Computed values

r²SCAN+rVV10 predicts that CsCmS4 (space group P4/nbm) has a volume of 26 Å³/atom.
r²SCAN+U predicts that denningite-type MnTe2O5 has a volume of 16 Å³/atom. When it is measured, the volume is 15.85 Å³/atom (diffraction).
r²SCAN+U predicts that Ba2 H1 O22 P6 V3 (space group P-1, No. 2) has a volume of 13 Å³/atom.
r²SCAN+rVV10 predicts that As3 Au1 Sn4 (space group R3m, No. 160) has a volume of 30 Å³/atom.
DFT-r2SCAN gives Ir1 Ni2 Zr1 (space group P4/mmm, No. 123) a volume of 14 Å³/atom.
DFT-r2SCAN gives Ce1 Ir2 P2 Pu1 (space group P-3m1, No. 164) a volume of 19 Å³/atom.
DFT-r2SCAN gives O6 Rh1 Sr3 (space group R-3, No. 148) a volume of 16 Å³/atom.
r²SCAN+rVV10 gives In2AlSbSe6 (space group C2/c) a volume of 30 Å³/atom.
r²SCAN+rVV10 gives RbNaTl2I4 (space group P2/m) a volume of 42 Å³/atom.
r²SCAN+rVV10 predicts that Bi2 Pt1 Sr6 (space group P-62m, No. 189) has a volume of 36 Å³/atom.
DFT-r2SCAN gives Rb2UNpN4 (space group P2/m) a volume of 18 Å³/atom.
DFT-r2SCAN gives Co9 Si2 Sm1 (space group I4_1/amd, No. 141) a volume of 12 Å³/atom. When Co9 Si2 Sm1 (I41/amd) is measured, the volume is 12.49 Å³/atom (diffraction).
DFT-r2SCAN predicts that Np1 Rb2 Rh2 S6 (space group C2/m, No. 12) has a volume of 24 Å³/atom.
DFT-r2SCAN predicts that In4 Ir1 Ni1 Sc2 (space group Amm2, No. 38) has a volume of 20 Å³/atom.
DFT-r2SCAN gives Mo1 N6 Sc5 (space group C2/m, No. 12) a volume of 11 Å³/atom.
r²SCAN+rVV10 gives C8H15NO2 (space group P-1, No. 2) a volume of 7 Å³/atom.